rhombohedral BaTiO₃ [R3m], under uniaxial strain of +1% in the [11-20] direction / PET-OMat-S (machine-learned potential) / E_strained − E_unstrained 0.207 meV/atom / tension-positive uniaxial stress 0.190 GPa
CaInAlS₄ [Cmcm] / DFT-r2SCAN / ΔEf -1.43 eV atom⁻¹
SrAl₂S₄ [I422] / MACE-MPA-0+D3(BJ) (machine-learned potential) / ΔEf -1.56 eV atom⁻¹
CuBr₃ [R-3m] / DFT-r2SCAN / density 4.785 g/cm^3 / ⟨dNN⟩ 2.630 Å / a 3.895 Å / unit-cell edge length c 24.04 Å / mean distance d_avg of the 6 nearest atoms from the Cu site 2.637 Å
ordered Zr₀.₅Ti₀.₅MoSi [P4mm] / DFT-PBEsol (remark: doubtful: the cell is unstable against strain in DFT) / elastic stiffness constant C11 201.9 GPa / elastic stiffness constant C12 244.8 GPa / elastic stiffness constant C13 96.14 GPa / elastic stiffness constant C33 371.8 GPa / elastic stiffness constant C44 73.27 GPa
AgAuN₄Te₂ [P-1] / DFT (LDA) / directionally averaged hole effective mass (harmonic mean) 1.779 m_e
CaF2-type NiSi₂, +1.2% isotropic strain within the (111) plane / DFT (LDA) / mean atomic volume 12.8 Å³/atom; vs experimental value: unstrained NiSi2 (Fm-3m): volume 13.17 Å³/atom (diffraction)
LaCO₃F [P-62m] / DFT-r2SCAN / a 7.255 Å / unit-cell edge length c 4.922 Å / density 4.839 g/cm^3 / ⟨dNN⟩ 1.654 Å / average distance from La to its 11 nearest neighbors 2.632 Å
Hf2RhAu3 [P4mm], +1% uniaxial strain along [110] / TM / DOS within ~0.2 eV of EF 0.455 states/eV per atom / E_strained − E_unstrained 1.433 meV/atom / tension-positive uniaxial stress 2.765 GPa
NbVPd2 [P4/mmm] / DFT-PBEsol / mean atomic volume 14.7 Å³/atom
MgSe₂ [I4/mcm] / DFT-HSE06 / mean atomic volume 20.7 Å³/atom
Mo₃In [P4/mmm] / SOGGA / elastic stiffness constant C13 156.6 GPa / elastic stiffness constant C33 228.9 GPa / elastic stiffness constant C44 110.9 GPa / ν_VRH 0.316 / longitudinal wave speed cL in a polycrystal 5.448 km s⁻¹ / transverse sound velocity vt of the polycrystalline aggregate 2.828 km s⁻¹